{"compound": "Ge2SiN4", "space_group": "Imma", "system": "neutral germanium vacancy defect (Vac_Ge) (4-fold site), vs. pure elements, 28 atoms/cell", "method": "PBE+D3", "remark": "doubtful: it includes the strain energy of another functional's geometry", "defect formation energy [eV]": 7.50}
{"compound": "InGaS3(11-20)", "space_group": "R3c", "system": "12.7 Å thin film", "method": "r2SCAN", "theoretical E_gap [eV]": 1.83, "experiment": "bulk InGaS3 (P61): band gap = 2.73 eV (imaging spectroscopic ellipsometry)"}